Calculated properties

crystal	space group	system	functional	remark	result	experiment
NbNi	Pmma	-	TM	-	calculated energy gap 0.0 eV	-
GaBiS	C2/m	-	HSEsol	-	calculated energy gap 0.7 eV	-
ReMoB2	I-4m2	1 + 1 superlattice	r²SCAN	-	atomic volume 10 Å3/atom	-
Nb5Ag	Cmmm	-	GGA-PBEsol	-	average DOS within approximately ±0.4 eV of the Fermi level 0.948 states/eV per atom	-
SnGeSe4	P222_1	4 + 4 superlattice	r²SCAN	-	average distance d_avg from Sn to the 4 nearest atoms 2.548 Å	-
Pd3CuAgSb	Pmma	2 + 2 superlattice	GGA-PBEsol	-	atomic volume 15 Å3/atom	-
Rb2K2ZnCdPbSn	Cm	2 + 2 superlattice	HSE	-	average distance d_avg from K to the 15 nearest atoms 4.097 Å; average distance d_avg from Rb to the 15 nearest atoms 4.144 Å	-
La2Co2Si3Ge3	Pmm2	1 + 1 superlattice	WC	-	average DOS within approximately ±0.4 eV of the Fermi level 0.377 states/eV per atom	-
Ca4CdSn2	R-3m	-	GGA-PBEsol	-	average DOS within approximately ±0.4 eV of the Fermi level 0.274 states/eV per atom	-
Sr2MgZnP2F2	P-4m2	1 + 1 superlattice	PET-MAD-S 1.6+D3(BJ) (machine-learned potential)	-	atomic volume 19 Å3/atom	-
CoIr2Si2	P-3m1	-	HSE	-	single-crystal elastic constant C33 473.2 GPa; single-crystal elastic constant C44 138.7 GPa; highest phonon frequency at q = 0 for the cell used in the calculation 394.9 cm⁻¹; Poisson's ratio νH in the Hill approximation 0.293; longitudinal sound velocity vl (polycrystalline) 5.695 km/s; polycrystalline transverse sound velocity 3.084 km/s	-
LaPtCuZn2	P4/nmm	-	mBEEF	doubtful: it includes the strain energy of another functional's geometry	ΔHf -0.6 eV per atom	-
YAgTe2	P-3m1	-	HSE	-	volumetric mass density 6.507 g/cm³; nearest-neighbor distance averaged over all atoms 3.059 Å; unit cell dimension a 4.346 Å; unit cell dimension c 7.050 Å; average distance d_avg from Y to the 6 nearest atoms 3.083 Å	YAgTe2 (trigonal, CuScS2 type, P3m1): density 6.6 g/cm³ (X-ray)
Hf2ZrTaW4Si4	Amm2	1 + 1 superlattice	r²SCAN	-	average DOS within approximately ±0.4 eV of the Fermi level 0.618 states/eV per atom	-
Ti4CoCuAl4	P4mm	2 + 2 superlattice	r²SCAN	-	atomic volume 15 Å3/atom	-
Mg2Cd2CoCu3	P4/mmm	2 + 2 superlattice	r²SCAN	doubtful	atomic volume 15 Å3/atom	-
TaNbN2	Pmma	1 + 1 superlattice	r²SCAN+rVV10	doubtful: it includes the strain energy of another functional's geometry	ΔHf -1.4 eV per atom	-
SrPtSi2Ge	I4mm	-	DFT-LDA	-	average DOS within approximately ±0.4 eV of the Fermi level 0.299 states/eV per atom	-
WMoP2Br2	P3m1	-	SevenNet-0+D3(BJ) (machine-learned potential)	doubtful: it relaxed to a cell whose proportions differ from the given one's by over 8%	Hill-averaged shear modulus GH 17.62 GPa; Hill-averaged Young's modulus 48.19 GPa; single-crystal elastic constant C11 152.8 GPa; single-crystal elastic constant C12 90.91 GPa; single-crystal elastic constant C13 23.48 GPa; single-crystal elastic constant C33 59.59 GPa	-
GeS2	I-42d	-	r²SCAN	-	volumetric mass density 3.140 g/cm³; nearest-neighbor distance averaged over all atoms 2.227 Å; unit cell dimension a 5.660 Å; unit cell dimension c 9.030 Å; average distance d_avg from Ge to the 4 nearest atoms 2.227 Å	a = 5.48, c = 9.14 Å (II); GeS2 (phase not stated): density 3.01 g/cm³
BaSrMg2Co2Ga4	P4/mmm	2 + 2 superlattice	GGA-PBEsol	-	average DOS within approximately ±0.4 eV of the Fermi level 0.549 states/eV per atom	-
Sc3TiNiPt	Pmma	2 + 2 superlattice	HSE	-	average DOS within approximately ±0.4 eV of the Fermi level 0.583 states/eV per atom	-
BaSrO8	P2/m	1 + 1 superlattice	GGA-PBEsol	-	atomic volume 16 Å3/atom	-
Mg2Zn2S2SeTe	Pm	2 + 2 superlattice	PET-OMat-S (machine-learned potential)	-	K0 51 GPa	-
PdAgAuSe	C2/m	2 + 2 superlattice	SCAN+rVV10	-	average DOS within approximately ±0.4 eV of the Fermi level 0.280 states/eV per atom	-
Ag4Si2TeSSe4	Pmc21	2 + 2 superlattice	HSE	-	volumetric mass density 5.261 g/cm³; nearest-neighbor distance averaged over all atoms 2.390 Å; unit cell dimension a 12.41 Å; b 7.323 Å; unit cell dimension c 6.692 Å; average distance d_avg from S to the 4 nearest atoms 2.481 Å	-
Nb2CrRh	P4/mmm	-	GGA-PBEsol	-	atomic volume 15 Å3/atom	-
Mn2CoGa	F-43m	-	GGA-PBEsol	doubtful	ΔHf -0.2 eV per atom	-
CsSbS2	R3m	-	r²SCAN	-	atomic volume 29 Å3/atom	CsSbS2 (P21/c): volume 32.64 Å³/atom (diffraction)
Sc4AuCuAgCd	R3m	1 + 1 superlattice	SevenNet-0 (machine-learned potential)	-	ΔHf -0.4 eV per atom	-
CuAuNiSn2	P3m1	-	optPBE-vdW	-	calculated energy gap 0.0 eV	-
MnCdSe2	P-3m1	3 + 3 superlattice	TASK	not the ground state	largest atomic spin magnetic moment 4.502 μ_B	-